DFT results

compound; space group; system; theory; cell volume per atom [Å³/atom]; experiment
MgZnO2; P-3m1; at 5 GPa; SCAN+rVV10; 9.2; -
FrScTe2; P6_3/mmc, No. 194; -; r2SCAN+D3(BJ); 36.2; -
ScPdAg; Fmm2, No. 42; -; HSEsol; 17.2; -
InGaPAs; R3m, No. 160; -3% biaxial strain parallel to (0001); rev-vdW-DF2; 23.6; -
GeSi3; P3m1, No. 156; -1.2% biaxial strain parallel to (0001); Tersoff (force field); 20.3; -
CsRb2Br3F6; C2/m, No. 12; -; r2SCAN; 28.3; -
BaPdInAl2; I4mm, No. 107; -; r2SCAN; 24.0; -
NaLiS; P4_2/mmc, No. 131; -; optB86b-vdW; 19.7; -
MgYAu2Cd2; P-3m1, No. 164; -; HSE06; 21.4; -
GaAl2As3; P3m1, No. 156; +1.6% biaxial strain parallel to (11-20); GFN1-xTB (tight binding); 22.9; -
Ba3SrZn2P2Sb2; Pm, No. 6; -; HSE12s; 33.4; -
MoTi3Si4; Pmm2; -; r2SCAN; 14.7; -
Ti2MoAl3; P2/m; -; PET-OMAD-S (machine-learned potential); 15.4; -
MgNi2AsP; Fmm2, No. 42; -; optB86b-vdW; 14.5; -
MnP-type NiGe; -; -; LDA; 12.8; volume = 13.40 Å³/atom (diffraction)
ScCoFeGe2; I-4m2, No. 119; -; MACE-MPA-0 (machine-learned potential); 14.9; -